First-principles data

According to PBEsol, a (010)-oriented surface of orthorhombic Nb1 O4 V1 (space group Cmm2) (film 10.0 angstroms in thickness) has a magnetization M of 0.29 μB/atom.

At the r²SCAN+rVV10 level, a (010)-oriented surface of monoclinic Fe2 Ni4 Pt1 (space group Cm) (film 3.9 angstroms in thickness) shows a magnetization M of 1.43 μB/atom.

At the PBEsol+SOC level, tetragonal Ba2 Mn1 O1 S5 U1 (space group I4mm) shows a magnetization M of 0.49 μB/atom.

According to MS1, a (001)-oriented surface of triclinic O3 V1 Zn1 (space group P-1) (film 15.0 angstroms in thickness) has a magnetization M of 0.20 μB/atom.

According to r2SCAN, a (11-20)-oriented surface of trigonal Cu2 Ni7 (space group P-31m) (film 8.5 angstroms in thickness) has a magnetization M of 0.54 μB/atom.

At the r2SCAN level, KV2Br5Cl (space group Cm) shows a magnetization M of 0.56 μB/atom.

When Fe2NiGa (inverse Heusler, Hg2CuTi type, F-43m) is measured, the saturation moment per atom is 1.222 μB (SQUID magnetometry). According to LDA+SOC, Fe2NiGa (space group I4/mmm) has a magnetization M of 1.07 μB/atom.

At the PBEsol level, a (100)-oriented surface of tetragonal Al5 Co1 Cu3 (space group I-4m2) (film 6.0 angstroms in thickness) shows a magnetization M of 0.00 μB/atom.

According to r²SCAN+rVV10, Co4Ru2NiPdCu6 (space group Amm2) has a magnetization M of 0.62 μB/atom.

According to HSE06, a (100)-oriented surface of tetragonal Co1 Ni1 P2 Sr1 (space group I-4m2) (film 3.8 angstroms in thickness) has a magnetization M of 0.20 μB/atom.

At the PBEsol level, the (100) surface of BaCo2Ge2 (space group I4/mmm) (4.0 Å film) (remark: doubtful) shows a magnetization M of 0.15 μB/atom.

According to HSE06, the (100) surface of Sr2MnO3Cl (space group P4/nmm) (9.6 Å film) has a magnetization M of 0.57 μB/atom.